r2SCAN+rVV10 gives In4Te3 (Pnnm) a cell volume per atom of 32.1 Å³/atom. Experimentally, it has a volume of 31.62 Å³/atom (diffraction).
r2SCAN predicts that Fe5Ga2Si (I4/mmm) has a cell volume per atom of 12.2 Å³/atom.
r2SCAN gives B₆Ni₁₂Tb (R3̄m, no. 166) a cell volume per atom of 9.9 Å³/atom. Experiment gives B6Ni12Tb (Cmc21) a volume of 10.18 Å³/atom (diffraction).
r2SCAN gives CCuNb₂S₂ (P3m1, no. 156) a cell volume per atom of 14.7 Å³/atom.
r2SCAN predicts that chalcopyrite AgInSe₂ (I4̄2d, no. 122) has a cell volume per atom of 28.1 Å³/atom. As measured, it has a volume of 27.00 Å³/atom (diffraction).
r2SCAN+rVV10 gives Ruddlesden–Popper Br₄Cs₂Pb a cell volume per atom of 43.8 Å³/atom.
r2SCAN predicts that H₆Mg₂Sr (P4/mmm, no. 123) has a cell volume per atom of 12.7 Å³/atom.
r2SCAN gives BiMg₃Rh₃ (R3̄m, no. 166) a cell volume per atom of 17.7 Å³/atom.
r2SCAN gives Hf2TiN3 (I4/mmm) a cell volume per atom of 11.0 Å³/atom.
r2SCAN predicts that H₈NaNi₄ (C2/m, no. 12) has a cell volume per atom of 9.4 Å³/atom.
r2SCAN predicts that Cu₂Pt₃Ti (Cmmm, no. 65) has a cell volume per atom of 14.0 Å³/atom.
r2SCAN predicts that Fe₅Pt₄ (I4/mmm, no. 139) has a cell volume per atom of 13.8 Å³/atom.
r2SCAN predicts that C₂N₄Si (Pn3̄m, no. 224) has a cell volume per atom of 20.9 Å³/atom.
r2SCAN+rVV10 gives Bi₂In₂Se₅ (P3̄m1, no. 164) a cell volume per atom of 27.1 Å³/atom.
r2SCAN predicts that CaIn₂N₄Sn (I4̄2m, no. 121) has a cell volume per atom of 16.0 Å³/atom.
r2SCAN gives brizziite (NaO₃Sb) a cell volume per atom of 13.0 Å³/atom. Measurements on NaO3Sb (R-3) find a volume of 12.92 Å³/atom (diffraction).